First-principles data

Formula & Symmetry & Case & Method & Result & experiment \\
\hline
NaK4RbO3 & P4/nmm & - & PET-MAD, harmonic (on a structure that the potential relaxed and DFT didn't) & lowest Γ-point optical phonon frequency from a machine-learned potential (negative if imaginary) 22 cm⁻¹; ω_max(Γ) (MLIP, no LO-TO splitting) 355 cm⁻¹; lowest cell-doubling zone-boundary phonon frequency (MLIP, imaginary modes shown as negative) -18 cm⁻¹; most negative phonon frequency (MLIP, 0 if no imaginary modes) -18 cm⁻¹; maximum phonon frequency (machine-learning potential) 361 cm⁻¹ & - \\
NaNbOBr4 & P1 & - & PET-MAD, harmonic (on a structure that the potential relaxed and DFT didn't) & lowest Γ-point optical phonon frequency from a machine-learned potential (negative if imaginary) 47 cm⁻¹; ω_max(Γ) (MLIP, no LO-TO splitting) 716 cm⁻¹; lowest cell-doubling zone-boundary phonon frequency (MLIP, imaginary modes shown as negative) -7 cm⁻¹; maximum phonon frequency (machine-learning potential) 914 cm⁻¹ & - \\
Mg3B5H21 & Cc & - & a learned potential, harmonic, on a structure that the potential relaxed and DFT didn't & lowest Γ-point optical phonon frequency from a machine-learned potential (negative if imaginary) 57 cm⁻¹; ω_max(Γ) (MLIP, no LO-TO splitting) 2531 cm⁻¹; lowest cell-doubling zone-boundary phonon frequency (MLIP, imaginary modes shown as negative) 34 cm⁻¹; maximum phonon frequency (machine-learning potential) 2533 cm⁻¹; average vibrational frequency calculated with a machine-learned force field 1092 cm⁻¹; upper-to-lower edge frequency ratio of the lowest phonon band gap (machine-learning potential, 1 if no gap) 1.03 & - \\
Tl2HgSe4 & Cmc21 & - & PET-MAD, harmonic (on a structure that the potential relaxed and DFT didn't) & lowest Γ-point optical phonon frequency from a machine-learned potential (negative if imaginary) 21 cm⁻¹; ω_max(Γ) (MLIP, no LO-TO splitting) 182 cm⁻¹; lowest cell-doubling zone-boundary phonon frequency (MLIP, imaginary modes shown as negative) 18 cm⁻¹; most negative phonon frequency (MLIP, 0 if no imaginary modes) 0 cm⁻¹; maximum phonon frequency (machine-learning potential) 187 cm⁻¹; average vibrational frequency calculated with a machine-learned force field 106 cm⁻¹ & - \\
Fe7O10 & P-1 & - & PET-OMat, harmonic, on a structure that the potential relaxed and DFT didn't & lowest Γ-point optical phonon frequency from a machine-learned potential (negative if imaginary) 128 cm⁻¹; ω_max(Γ) (MLIP, no LO-TO splitting) 623 cm⁻¹; lowest cell-doubling zone-boundary phonon frequency (MLIP, imaginary modes shown as negative) 71 cm⁻¹; most negative phonon frequency (MLIP, 0 if no imaginary modes) 0 cm⁻¹; maximum phonon frequency (machine-learning potential) 647 cm⁻¹; average vibrational frequency calculated with a machine-learned force field 338 cm⁻¹ & - \\
Ag3CsTe2 & P-3m1 & - & PET-MAD, harmonic (on a structure that the potential relaxed and DFT didn't) & lowest Γ-point optical phonon frequency from a machine-learned potential (negative if imaginary) 20 cm⁻¹; ω_max(Γ) (MLIP, no LO-TO splitting) 113 cm⁻¹; lowest cell-doubling zone-boundary phonon frequency (MLIP, imaginary modes shown as negative) -30 cm⁻¹; most negative phonon frequency (MLIP, 0 if no imaginary modes) -30 cm⁻¹; maximum phonon frequency (machine-learning potential) 131 cm⁻¹ & - \\
Pt2RbTe3 & R-3m & element: Rb & a learned potential, harmonic, on a structure that the potential relaxed and DFT didn't & lowest Γ-point optical phonon frequency from a machine-learned potential (negative if imaginary) 44 cm⁻¹; ω_max(Γ) (MLIP, no LO-TO splitting) 196 cm⁻¹; lowest cell-doubling zone-boundary phonon frequency (MLIP, imaginary modes shown as negative) 19 cm⁻¹; most negative phonon frequency (MLIP, 0 if no imaginary modes) 0 cm⁻¹; maximum phonon frequency (machine-learning potential) 196 cm⁻¹; average vibrational frequency calculated with a machine-learned force field 118 cm⁻¹ & - \\
SnNiKO4 & C2 & - & a learned potential, harmonic, on a structure that the potential relaxed and DFT didn't & lowest Γ-point optical phonon frequency from a machine-learned potential (negative if imaginary) 79 cm⁻¹; ω_max(Γ) (MLIP, no LO-TO splitting) 618 cm⁻¹; lowest cell-doubling zone-boundary phonon frequency (MLIP, imaginary modes shown as negative) 30 cm⁻¹; most negative phonon frequency (MLIP, 0 if no imaginary modes) 0 cm⁻¹; maximum phonon frequency (machine-learning potential) 641 cm⁻¹; average vibrational frequency calculated with a machine-learned force field 357 cm⁻¹ & - \\
TlBe2Ni4Mn3 & I4/mmm & - & PET-OMat, harmonic (on a structure that the potential relaxed and DFT didn't) & lowest Γ-point optical phonon frequency from a machine-learned potential (negative if imaginary) 22 cm⁻¹; ω_max(Γ) (MLIP, no LO-TO splitting) 505 cm⁻¹; lowest cell-doubling zone-boundary phonon frequency (MLIP, imaginary modes shown as negative) 4 cm⁻¹; most negative phonon frequency (MLIP, 0 if no imaginary modes) 0 cm⁻¹; maximum phonon frequency (machine-learning potential) 505 cm⁻¹; average vibrational frequency calculated with a machine-learned force field 235 cm⁻¹ & - \\
Co2O2(SO4)·3H2O & C2/c & - & a learned potential, harmonic, on a structure that the potential relaxed and DFT didn't & lowest Γ-point optical phonon frequency from a machine-learned potential (negative if imaginary) -72 cm⁻¹; ω_max(Γ) (MLIP, no LO-TO splitting) 3769 cm⁻¹; lowest cell-doubling zone-boundary phonon frequency (MLIP, imaginary modes shown as negative) -65 cm⁻¹; most negative phonon frequency (MLIP, 0 if no imaginary modes) -72 cm⁻¹; maximum phonon frequency (machine-learning potential) 3774 cm⁻¹ & - \\
cubic lanthanum oxyfluoride & F-43m & - & PET-MAD, harmonic (on a structure that the potential relaxed and DFT didn't) & lowest Γ-point optical phonon frequency from a machine-learned potential (negative if imaginary) 228 cm⁻¹; ω_max(Γ) (MLIP, no LO-TO splitting) 354 cm⁻¹; lowest cell-doubling zone-boundary phonon frequency (MLIP, imaginary modes shown as negative) 90 cm⁻¹; most negative phonon frequency (MLIP, 0 if no imaginary modes) 0 cm⁻¹; maximum phonon frequency (machine-learning potential) 464 cm⁻¹; average vibrational frequency calculated with a machine-learned force field 244 cm⁻¹ & - \\
SnLu2Te4 & Pnma & - & PET-MAD, harmonic, on a structure that the potential relaxed and DFT didn't & lowest Γ-point optical phonon frequency from a machine-learned potential (negative if imaginary) 22 cm⁻¹; ω_max(Γ) (MLIP, no LO-TO splitting) 152 cm⁻¹; lowest cell-doubling zone-boundary phonon frequency (MLIP, imaginary modes shown as negative) 15 cm⁻¹; most negative phonon frequency (MLIP, 0 if no imaginary modes) 0 cm⁻¹; maximum phonon frequency (machine-learning potential) 154 cm⁻¹; average vibrational frequency calculated with a machine-learned force field 90 cm⁻¹ & - \\
GeP & P4/mmm & - & a learned potential, harmonic, on a structure that the potential relaxed and DFT didn't & lowest Γ-point optical phonon frequency from a machine-learned potential (negative if imaginary) 73 cm⁻¹; ω_max(Γ) (MLIP, no LO-TO splitting) 449 cm⁻¹; lowest cell-doubling zone-boundary phonon frequency (MLIP, imaginary modes shown as negative) 56 cm⁻¹; most negative phonon frequency (MLIP, 0 if no imaginary modes) 0 cm⁻¹; maximum phonon frequency (machine-learning potential) 450 cm⁻¹; average vibrational frequency calculated with a machine-learned force field 202 cm⁻¹ & GeP (C2/m): highest zone-centre phonon = 375 cm⁻¹ (single crystal, polarised Raman) \\
tetragonal RbCrF3 perovskite & I4/mcm & element: Cr & PET-OMat, harmonic (on a structure that the potential relaxed and DFT didn't) & lowest Γ-point optical phonon frequency from a machine-learned potential (negative if imaginary) 42 cm⁻¹; ω_max(Γ) (MLIP, no LO-TO splitting) 471 cm⁻¹; lowest cell-doubling zone-boundary phonon frequency (MLIP, imaginary modes shown as negative) 50 cm⁻¹; most negative phonon frequency (MLIP, 0 if no imaginary modes) 0 cm⁻¹; maximum phonon frequency (machine-learning potential) 503 cm⁻¹; average vibrational frequency calculated with a machine-learned force field 193 cm⁻¹ & - \\
GdNa3O3 & Pmmm & - & a learned potential, harmonic, on a structure that the potential relaxed and DFT didn't & lowest Γ-point optical phonon frequency from a machine-learned potential (negative if imaginary) 118 cm⁻¹; ω_max(Γ) (MLIP, no LO-TO splitting) 460 cm⁻¹; lowest cell-doubling zone-boundary phonon frequency (MLIP, imaginary modes shown as negative) 15 cm⁻¹; most negative phonon frequency (MLIP, 0 if no imaginary modes) 0 cm⁻¹; maximum phonon frequency (machine-learning potential) 556 cm⁻¹; average vibrational frequency calculated with a machine-learned force field 261 cm⁻¹ & - \\
ferric hydroxide & R3c & - & PET-OMat, harmonic (on a structure that the potential relaxed and DFT didn't) & lowest Γ-point optical phonon frequency from a machine-learned potential (negative if imaginary) -128 cm⁻¹; ω_max(Γ) (MLIP, no LO-TO splitting) 3502 cm⁻¹; lowest cell-doubling zone-boundary phonon frequency (MLIP, imaginary modes shown as negative) -62 cm⁻¹; most negative phonon frequency (MLIP, 0 if no imaginary modes) -128 cm⁻¹; maximum phonon frequency (machine-learning potential) 3511 cm⁻¹ & - \\
chalcopyrite cadmium tin phosphide & I-42d & - & PET-MAD, harmonic, on a structure that the potential relaxed and DFT didn't & lowest Γ-point optical phonon frequency from a machine-learned potential (negative if imaginary) 59 cm⁻¹; ω_max(Γ) (MLIP, no LO-TO splitting) 333 cm⁻¹; lowest cell-doubling zone-boundary phonon frequency (MLIP, imaginary modes shown as negative) 47 cm⁻¹; most negative phonon frequency (MLIP, 0 if no imaginary modes) 0 cm⁻¹; maximum phonon frequency (machine-learning potential) 341 cm⁻¹; average vibrational frequency calculated with a machine-learned force field 193 cm⁻¹ & - \\
Nb2Ba4O9 & P321 & - & a learned potential, harmonic, on a structure that the potential relaxed and DFT didn't & lowest Γ-point optical phonon frequency from a machine-learned potential (negative if imaginary) 50 cm⁻¹; ω_max(Γ) (MLIP, no LO-TO splitting) 818 cm⁻¹; lowest cell-doubling zone-boundary phonon frequency (MLIP, imaginary modes shown as negative) -15 cm⁻¹; maximum phonon frequency (machine-learning potential) 827 cm⁻¹ & - \\
U2CeO6 & P-1 & - & PET-OMat, harmonic, on a structure that the potential relaxed and DFT didn't & lowest Γ-point optical phonon frequency from a machine-learned potential (negative if imaginary) 83 cm⁻¹; ω_max(Γ) (MLIP, no LO-TO splitting) 483 cm⁻¹; lowest cell-doubling zone-boundary phonon frequency (MLIP, imaginary modes shown as negative) 50 cm⁻¹; most negative phonon frequency (MLIP, 0 if no imaginary modes) 0 cm⁻¹; maximum phonon frequency (machine-learning potential) 496 cm⁻¹; average vibrational frequency calculated with a machine-learned force field 278 cm⁻¹ & - \\
Zn2CuCsSe3 & Ama2 & element: Cs & a learned potential, harmonic, on a structure that the potential relaxed and DFT didn't & lowest Γ-point optical phonon frequency from a machine-learned potential (negative if imaginary) 47 cm⁻¹; ω_max(Γ) (MLIP, no LO-TO splitting) 270 cm⁻¹; lowest cell-doubling zone-boundary phonon frequency (MLIP, imaginary modes shown as negative) 32 cm⁻¹; most negative phonon frequency (MLIP, 0 if no imaginary modes) 0 cm⁻¹; maximum phonon frequency (machine-learning potential) 275 cm⁻¹; average vibrational frequency calculated with a machine-learned force field 129 cm⁻¹ & - \\
Nb4Ba3O12 & P4/mmm & - & a learned potential, harmonic, on a structure that the potential relaxed and DFT didn't & lowest Γ-point optical phonon frequency from a machine-learned potential (negative if imaginary) -102 cm⁻¹; ω_max(Γ) (MLIP, no LO-TO splitting) 727 cm⁻¹; lowest cell-doubling zone-boundary phonon frequency (MLIP, imaginary modes shown as negative) 26 cm⁻¹; most negative phonon frequency (MLIP, 0 if no imaginary modes) -102 cm⁻¹; maximum phonon frequency (machine-learning potential) 828 cm⁻¹ & - \\
FeK2O3 & P2_1/c & element: K & a learned potential, harmonic, on a structure that the potential relaxed and DFT didn't & lowest Γ-point optical phonon frequency from a machine-learned potential (negative if imaginary) 57 cm⁻¹; ω_max(Γ) (MLIP, no LO-TO splitting) 698 cm⁻¹; lowest cell-doubling zone-boundary phonon frequency (MLIP, imaginary modes shown as negative) 30 cm⁻¹; most negative phonon frequency (MLIP, 0 if no imaginary modes) 0 cm⁻¹; maximum phonon frequency (machine-learning potential) 700 cm⁻¹; average vibrational frequency calculated with a machine-learned force field 291 cm⁻¹ & - \\
MnRbO2 & Cmcm & - & a learned potential, harmonic, on a structure that the potential relaxed and DFT didn't & lowest Γ-point optical phonon frequency from a machine-learned potential (negative if imaginary) 72 cm⁻¹; ω_max(Γ) (MLIP, no LO-TO splitting) 652 cm⁻¹; lowest cell-doubling zone-boundary phonon frequency (MLIP, imaginary modes shown as negative) 36 cm⁻¹; most negative phonon frequency (MLIP, 0 if no imaginary modes) 0 cm⁻¹; maximum phonon frequency (machine-learning potential) 723 cm⁻¹; average vibrational frequency calculated with a machine-learned force field 295 cm⁻¹ & - \\
potassium hexafluorobismuthate & P312 & - & a learned potential, harmonic, on a structure that the potential relaxed and DFT didn't & lowest Γ-point optical phonon frequency from a machine-learned potential (negative if imaginary) 37 cm⁻¹; ω_max(Γ) (MLIP, no LO-TO splitting) 602 cm⁻¹; lowest cell-doubling zone-boundary phonon frequency (MLIP, imaginary modes shown as negative) -4 cm⁻¹; maximum phonon frequency (machine-learning potential) 631 cm⁻¹ & - \\